At the r²SCAN level, B32 Lu7 Os1 Re2 Th1 V5 (Pm) shows a ΔEf of -0.75 eV/atom.
At the r²SCAN level, Dy3 Ge2 Ni1 (Pnma) shows a ΔEf of -0.90 eV/atom.
According to r2SCAN's bands fitted to HSE06's (with spin-orbit coupling), Be₃P₂ (beryllium phosphide) (I4̄2d) (temperature: 300, bands: hse06, carriers: electrons, doping: 19) has a HSE06+SOC band gap of the bands used of 1.38 eV.
According to r2SCAN+U, CuO (I41/acd) has a ΔEf of -0.76 eV/atom. When CuO (C2/c) is measured, the formation enthalpy is -157 kJ/mol, or -0.814 eV/atom (298 K).
According to r²SCAN, a (0 0 1) slab of LiAlS₂ (lithium aluminum disulfide) (P4̄m2) (remark: may be polar) has a surface energy of 1.48 J/m2.
According to HSE, LiNbO₃ (LN) (P31c) has a mean atomic volume of 10.5 Å³ per atom. As measured, LiNbO3 (R3c) has a volume of 10.63 Å³/atom (293 K, diffraction).
At the HSE level, Cu2 Ge1 Ni1 O4 (C2/m) (temperature: 300) (remark: without scattering by spins) shows a κph at 300 K along the most thermally conductive direction, from the BTE at the HSE06 level of 40.72 W/m-K, a κL,avg (300 K, isotopically pure, BTE, HSE06) of 29.69 W/m-K, a lattice thermal conductivity along the a axis at 300 K from the Boltzmann transport equation with HSE06 of 39.91 W/m-K, a BTE-calculated LTC along the b axis at 300 K using HSE06 of 24.74 W/m-K and a component of the lattice thermal conductivity tensor along c at 300 K (DFT-HSE06, BTE) of 20.95 W/m-K.
At the r2SCAN+rVV10 level, Co1 Ga3 O24 W4 Y4 (P1) shows a ΔEf of -2.76 eV/atom.